DFT results

Formula & Space group & System & Method & Remark & Result & observed \\
\hline
Cs8(SH)4(SeH)3F & Pm & - & derived from HSE06, and from the study of self-trapping (r2SCAN+rVV10, with the carrier's self-interaction removed), with any spin-orbit correction & - & calculated band gap, with any spin-orbit shift, less the depth of the self-trapped hole's level 1.51 eV & - \\
GaF3 & R-3c & - & HSE06 & - & calculated band gap 7.85 eV & band gap = 9.8 eV \\
AlZnSbTe & R3m & (01$\bar{1}$5) surface plane & r2SCAN+rVV10 & may be polar & surface energy 0.79 J/m² & - \\
CuLiO$_{2}$ & P$\bar{4}$m2 & - & r2SCAN+U+rVV10 & - & density 4.48 g/cm³; energy above competing phases 57 meV/atom & - \\
Ga$_{3}$Zr$_{6}$Sc$_{2}$C$_{4}$Cl & P$\bar{6}$m2 & - & r2SCAN & - & volume 16.7 Å³ per atom & - \\
V6Ni16Si7 & Fm-3m & - & r2SCAN & - & density 7.20 g/cm³; energy above competing phases -19 meV/atom; cohesive energy 5.16 eV/atom; states at Fermi level 0.64 per eV per atom & - \\
Heusler ScPd2In & Fm-3m & - & r2SCAN & - & shear modulus 44 GPa; Young's modulus 119 GPa & - \\
PdMg$_{2}$O$_{4}$ & P4$_{1}$22 & - & G0W0 from r2SCAN & - & least direct gap by G0W0 from r2SCAN 3.53 eV; excess of the least direct gap over the band gap by G0W0 from r2SCAN 0.04 eV & - \\
YAl3C3 & Pbca & - & r2SCAN & - & density 3.91 g/cm³; energy above competing phases -81 meV/atom; cohesive energy 5.82 eV/atom & - \\
ZrBaN$_{2}$ & Pna2$_{1}$ & - & r2SCAN & - & formation energy -1.48 eV per atom & - \\
Ga$_{11}$ZnN$_{12}$ & P31m & - & r2SCAN & - & volume 11.5 Å³ per atom & - \\
Mn$_{4}$Ca$_{33}$GeO$_{38}$ & R3 & - & r2SCANh & the magnetic order is undecided & largest atomic moment 4.35 μB; magnetisation 0.00 T; lead of parallel spins over the best other order 0.0 meV per magnetic atom & - \\
Bi2TiTeO8 & P-1 & - & r2SCAN & - & density 7.77 g/cm³; energy above competing phases -3 meV/atom; cohesive energy 4.64 eV/atom & - \\
Bi$_{7}$Pa$_{3}$Y$_{4}$ & C2/m & (100) surface plane, slab: large & RPBE & - & adsorption energy of CO by RPBE -0.53 eV & - \\
NiLa$_{4}$O$_{8}$ & Cmmm & - & derived from the filling of voids (a learned potential's choice of filling) & - & capacity on filling it with Li 36 mAh/g & - \\
HfThN$_{2}$Te & I$\bar{4}$m2 & - & HSE06 & - & calculated least direct gap 2.28 eV & - \\
Al$_{3}$FeTi$_{2}$ & P6$_{3}$/mmc & - & r2SCAN & - & bulk modulus 126 GPa & - \\
Sc$_{2}$CaTeO$_{7}$ & Cmcm & - & HSE06 & - & calculated least direct gap 4.06 eV; calculated band gap with spin-orbit coupling 3.92 eV & - \\
Mg$_{25}$K$_{4}$ & I$\bar{4}$3m & face: (1 0 0) & a learned potential, on slabs that it relaxed and DFT didn't & - & mean surface energy of the equilibrium shape, from slabs that a learned potential relaxed and DFT didn't 0.46 J/m²; share of the equilibrium shape on its main form of face, from slabs that a learned potential relaxed and DFT didn't 32 %; flatness of the equilibrium shape, from slabs that a learned potential relaxed and DFT didn't 1; elongation of the equilibrium shape, from slabs that a learned potential relaxed and DFT didn't 1; sphericity of the equilibrium shape, from slabs that a learned potential relaxed and DFT didn't 0.97; share of the equilibrium shape on {100}, from slabs that a learned potential relaxed and DFT didn't 32 % & - \\
VCu$_{2}$AgO$_{4}$ & C2/c & (11$\bar{1}$) surface plane & r2SCAN & - & ionization potential 5.25 eV & - \\
double perovskite ReBa$_{2}$NaO$_{6}$ & - & - & r2SCAN & - & volume 14.3 Å³ per atom & volume = 14.18 Å³/atom (diffraction) \\
Cu$_{2}$La$_{4}$O$_{5}$Se$_{2}$ & P$\bar{4}$m2 & - & r2SCAN & - & formation energy -2.74 eV per atom & - \\
Sc6RuSb2 & P-62m & - & r2SCAN & the magnetic order is undecided & net magnetic moment 0.07 μB per atom & - \\
Nb$_{4}$S$_{9}$ & P3m1 & - & r2SCAN+rVV10 & - & volume 23.0 Å³ per atom & - \\